DFT results

With PET-OMat-S (machine-learned potential), we obtain for ordered Zr<sub>0.5</sub>Hf<sub>0.5</sub>Ru (P4/mmm, tetragonal) a frequency of the lowest Γ-point optical mode (negative values denote imaginary frequencies) of 97.05 1/cm.

Experiment gives unstrained SnCu5 (phase not stated) a resistivity of 27.5 μΩ cm (298 K). With PBEsol, we obtain for SnCu<sub>5</sub> (R32, rhombohedral) (on the lattice of Cu5Ge) a basal-plane ρ<sub>e</sub>-ph at room temperature of 5.116 μΩ·cm, a phonon contribution to the c-axis resistivity at room temperature of 5.275 μΩ·cm, a dimensionless electron–phonon coupling λ<sub>el</sub>-ph of 0.222 and an average distance an electron travels between collisions at room temperature of 21.48 nm.

Calculations on ordered PbSnSe<sub>0.5</sub>S<sub>0.5</sub>Te (P2/m, monoclinic) with GAM yield a volume per atom of 33.5 Å³/atom.

With r2SCAN, we obtain for SiC (silicon carbide) (P3m1, trigonal) (-1.5% uniaxial strain along [11-20]) a frequency of the lowest Γ-point optical mode (negative values denote imaginary frequencies) of 170.6 1/cm.

With PBEsol+DMFT, we obtain for PdTe<sub>2</sub> (palladium ditelluride) (Pa-3, cubic) a largest screened d-shell local moment in the paramagnetic phase of 0.037 Bohr magnetons, a largest instantaneous d-shell magnetic moment of 0.789 Bohr magnetons and a quasiparticle mass enhancement 1/Z of 1.028.

With HSE06, we obtain for Ru<sub>6</sub>YP<sub>4</sub> (P-6m2, hexagonal) a density of states within about 0.4 eV of the Fermi energy of 0.318 states/eV per atom.

Calculations on ordered Sc<sub>0.4</sub>In<sub>0.2</sub>Al<sub>0.4</sub>N (R-3m, rhombohedral) with PET-OMAD-S (machine-learned potential) yield a bulk modulus K of 213 GPa.

Calculations on ordered SnS<sub>0.5</sub>Te<sub>0.5</sub> (Pmn2<sub>1</sub>, orthorhombic) with HSE06 yield a theoretical E<sub>g</sub>^dir of 1.234 eV.

With r2SCAN, we obtain for SrRhP (P63/mmc) a formation energy of -1.04 eV atom⁻¹.

With AM05, we obtain for PdSr<sub>3</sub>Ba<sub>2</sub> (Immm, orthorhombic) (remark: doubtful: it includes the strain energy of another functional's geometry) a formation energy of -0.18 eV atom⁻¹.

Calculations on Ga<sub>2</sub>AlLi<sub>3</sub>O<sub>6</sub> (C2/m, monoclinic) with HSE06 yield a CBM effective mass of 0.46 m0.

Calculations on In<sub>3</sub>AsSb<sub>2</sub> (Imm2, orthorhombic) with PBEsol (remark: without LO-TO splitting) yield an ω<sub>max</sub>(Γ) of 208 1/cm.

With HSE12s+SOC, we obtain for Ag<sub>2</sub>CuAu<sub>3</sub> (C2/m, monoclinic) (+3% uniaxial strain along [010], other dimensions held) a theoretical band gap of 0.00 eV.

Calculations on V<sub>2</sub>LuYO<sub>8</sub> (I-4, tetragonal) with PET-OMat-S (machine-learned potential) (remark: without LO-TO splitting) yield an ω<sub>max</sub>(Γ) of 802 1/cm.

Calculations on D019 InTi<sub>3</sub> with PBEsol yield a density of states within about 0.4 eV of the Fermi energy of 1.241 states/eV per atom.

With HSE06, we obtain for MgRh2In (P4/mmm) a frequency of the lowest Γ-point optical mode (negative values denote imaginary frequencies) of 104.9 1/cm.

With r2SCAN, we obtain for ordered Ba<sub>0.375</sub>Sr<sub>0.625</sub>Sn<sub>2</sub> (Pm, monoclinic) a formation energy of -0.56 eV atom⁻¹.

Calculations on Au<sub>6</sub>Nb<sub>2</sub>Ta (R-3m, rhombohedral) (at 8 GPa) with PBEsol yield a volume per atom of 16.2 Å³/atom.

With r2SCAN, we obtain for B<sub>2</sub>AsN (P-4m2, tetragonal) (at 2 GPa) (remark: without LO-TO splitting) an ω<sub>max</sub>(Γ) of 867 1/cm.

Calculations on Cs<sub>3</sub>SO<sub>4</sub>F (P-43m, cubic) with r2SCAN (remark: without LO-TO splitting) yield an ω<sub>max</sub>(Γ) of 1082 1/cm.

Calculations on MgSO<sub>4</sub> (magnesium sulfate) (I-4, tetragonal) (-1% uniaxial strain along [001]) with HSE06 yield a theoretical band gap of 7.45 eV.

With PET-MAD-S 1.6 (machine-learned potential), we obtain for Zn<sub>3</sub>BeSSe<sub>3</sub> (P3m1, trigonal) a frequency of the lowest Γ-point optical mode (negative values denote imaginary frequencies) of 47.68 1/cm.

With r2SCAN, we obtain for Al<sub>9</sub>LaCa<sub>2</sub> (R-3m, rhombohedral) a unit cell dimension a of 5.644 Å, a unit-cell parameter c of 26.71 Å, a density of 3.122 g cm⁻³ and a mean NN distance of 2.848 Å.

Calculations on Ag2ZnHfTe4 (I-42m) with LDA yield a theoretical E<sub>g</sub>^dir of 0.793 eV.

Calculations on ZnVCaF<sub>6</sub> (P312, trigonal) with ωB97X yield a theoretical band gap of 7.88 eV.

Calculations on ThMgLi<sub>2</sub>Te<sub>4</sub> (P2/m, monoclinic) with PET-OMat-S (machine-learned potential) yield a bulk modulus K of 30 GPa.

With r2SCAN, we obtain for Al7P2As3N2 (R3m) a density of 3.252 g cm⁻³, a mean NN distance of 2.193 Å, a unit cell dimension a of 3.720 Å, a unit-cell parameter c of 64.37 Å and a mean distance d<sub>avg</sub> of the 4 nearest atoms from the N site of 2.124 Å.

With PET-MAD-S 1.6 (machine-learned potential), we obtain for RaCd2Bi2 (P-3m1) a formation energy of -0.53 eV atom⁻¹.

With PBEsol, we obtain for ordered YTlTe<sub>1.5</sub>S<sub>0.5</sub> (Cm, monoclinic) a density of 6.732 g cm⁻³, a mean NN distance of 2.986 Å, a unit cell dimension a of 15.94 Å, a lattice parameter b of 4.261 Å, a unit-cell parameter c of 7.359 Å and a conventional-cell β of 98.57 °.

Calculations on AlCuNiSc (F-43m, cubic) with MACE-MPA-0 (machine-learned potential) yield a longitudinal acoustic velocity (polycrystalline average) of 5.600 km/s, a transverse wave speed c<sub>T</sub> in a polycrystalline solid of 2.903 km/s and a Θ<sub>D</sub> (elastic) of 397.2 K.

With LDA, we obtain for ZnNiAs (F-43m, cubic) a density of states within about 0.2 eV of the Fermi energy of 0.387 states/eV per atom and a Fermi-surface average of v<sub>F</sub> of 7.372 10⁵ m/s.

When CdTe (F-43m) is measured, the volume is 34.01 Å³/atom (diffraction). Calculations on CdTe (cadmium telluride) (C2, monoclinic) with Stillinger-Weber (force field) yield a volume per atom of 32.1 Å³/atom.